DFT (PBE) run on hexagonal close-packed Lu, +2% uniaxial strain along [0001] finished: D(E) averaged from about 0.2 eV below to about 0.2 eV above EF = 1.786 states/eV per atom, Fermi velocity averaged over the Fermi surface = 2.879 10⁵ m/s, strain energy Es = 3.211 meV atom⁻¹, applied uniaxial stress (σ > 0 for tension) = 1.578 GPa
DFT (PBEsol) run on Nb₂C in P3̄m1, no. 164, at 6 GPa finished: D(E) averaged from about 0.2 eV below to about 0.2 eV above EF = 0.488 states/eV per atom, Fermi velocity averaged over the Fermi surface = 3.132 10⁵ m/s, direction-averaged ωp = 3.479 eV, in-plane Drude plasma frequency = 3.451 eV, bare c-axis plasma frequency ωp,c = 3.534 eV, ρ0λ averaged over transport directions = 16.79 10⁻¹⁶ Ω m²
vdW-DF-C09 run on CaSi₂ in Fm3̄m, no. 225 finished: D(E) averaged from about 0.2 eV below to about 0.2 eV above EF = 0.421 states/eV per atom, Fermi velocity averaged over the Fermi surface = 5.987 10⁵ m/s, structural energy difference relative to the R3̄m form = 825.9 meV atom⁻¹
DFT (PBEsol) run on Rb₃As in P6₃/mmc, no. 194, on the lattice of K3As (remark: doubtful) finished: D(E) averaged from about 0.2 eV below to about 0.2 eV above EF = 0.055 states/eV per atom
DFT (PBE) run on hexagonal TiB₂, +2.4% uniaxial strain along [1-100], other dimensions held finished: D(E) averaged from about 0.2 eV below to about 0.2 eV above EF = 0.124 states/eV per atom
DFT (PBEsol) run on HfZrBSi in P4/mmm, no. 123, on the lattice of HfZrCSi finished: D(E) averaged from about 0.2 eV below to about 0.2 eV above EF = 0.366 states/eV per atom, Fermi velocity averaged over the Fermi surface = 7.024 10⁵ m/s, direction-averaged ωp = 5.643 eV, in-plane Drude plasma frequency = 5.640 eV, ρ0λ averaged over transport directions = 11.20 10⁻¹⁶ Ω m², ρλ figure of merit for basal-plane transport = 11.20 10⁻¹⁶ Ω m²
DFT (PBEsol) run on Hf2Ge in I4/mcm, at 6 GPa finished: D(E) averaged from about 0.2 eV below to about 0.2 eV above EF = 0.381 states/eV per atom, direction-averaged ωp = 3.864 eV, in-plane Drude plasma frequency = 3.025 eV, bare c-axis plasma frequency ωp,c = 5.146 eV, ρ0λ averaged over transport directions = 17.42 10⁻¹⁶ Ω m², ρλ figure of merit for basal-plane transport = 25.79 10⁻¹⁶ Ω m²
DFT-LDA run on Pb₂Si in Fm3̄m, no. 225 finished: D(E) averaged from about 0.2 eV below to about 0.2 eV above EF = 0.431 states/eV per atom, Fermi velocity averaged over the Fermi surface = 8.226 10⁵ m/s
DFT (PBE) run on W₂BSi in P6̄m2, no. 187, on the lattice of W2CSi finished: D(E) averaged from about 0.2 eV below to about 0.2 eV above EF = 0.699 states/eV per atom, Fermi velocity averaged over the Fermi surface = 3.489 10⁵ m/s
DFT (PBEsol) run on 4H-Ag in P63/mmc, -4.5% biaxial strain in the (0001) plane finished: D(E) averaged from about 0.2 eV below to about 0.2 eV above EF = 0.260 states/eV per atom, Fermi velocity averaged over the Fermi surface = 14.03 10⁵ m/s, direction-averaged ωp = 9.303 eV, in-plane Drude plasma frequency = 9.403 eV, bare c-axis plasma frequency ωp,c = 9.098 eV, ρ0λ averaged over transport directions = 8.123 10⁻¹⁶ Ω m² [lab value: unstrained Ag (Fm-3m): plasma energy 9 eV (approximate, Drude plasma energy), plasma energy 9.2 eV (Drude plasma energy), plasma energy 9.1 eV (Drude model parameter)]
r2SCAN meta-GGA run on ThCr2Si2-type BaRh₂As₂ in I4/mmm, no. 139 finished: D(E) averaged from about 0.2 eV below to about 0.2 eV above EF = 0.671 states/eV per atom
r2SCAN meta-GGA run on γ-MoC in P6̄m2, no. 187 finished: D(E) averaged from about 0.2 eV below to about 0.2 eV above EF = 0.196 states/eV per atom, Fermi velocity averaged over the Fermi surface = 5.790 10⁵ m/s, direction-averaged ωp = 4.165 eV, in-plane Drude plasma frequency = 4.340 eV, bare c-axis plasma frequency ωp,c = 3.792 eV, ρ0λ averaged over transport directions = 17.28 10⁻¹⁶ Ω m²
DFT (PBE) run on rocksalt TiN, at 7.5 GPa finished: D(E) averaged from about 0.2 eV below to about 0.2 eV above EF = 0.413 states/eV per atom, Fermi velocity averaged over the Fermi surface = 7.165 10⁵ m/s
DFT (PBEsol) run on YRh₂Ge₂ in I4/mmm, no. 139 finished: D(E) averaged from about 0.2 eV below to about 0.2 eV above EF = 0.471 states/eV per atom
DFT (PBEsol) run on δ-HfN, +3% biaxial strain in the (001) plane finished: D(E) averaged from about 0.2 eV below to about 0.2 eV above EF = 0.311 states/eV per atom, Fermi velocity averaged over the Fermi surface = 10.51 10⁵ m/s, direction-averaged ωp = 8.951 eV, in-plane Drude plasma frequency = 8.823 eV, bare c-axis plasma frequency ωp,c = 9.204 eV, ρ0λ averaged over transport directions = 6.781 10⁻¹⁶ Ω m² [lab value: HfN (Fm-3m): plasma energy 7.3 eV (film, 295 K, Drude-Lorentz fit to published optical spectra)]
DFT (PBE) run on ZrN in Fm3̄m, no. 225, on the lattice of TiN finished: D(E) averaged from about 0.2 eV below to about 0.2 eV above EF = 0.251 states/eV per atom, Fermi velocity averaged over the Fermi surface = 12.53 10⁵ m/s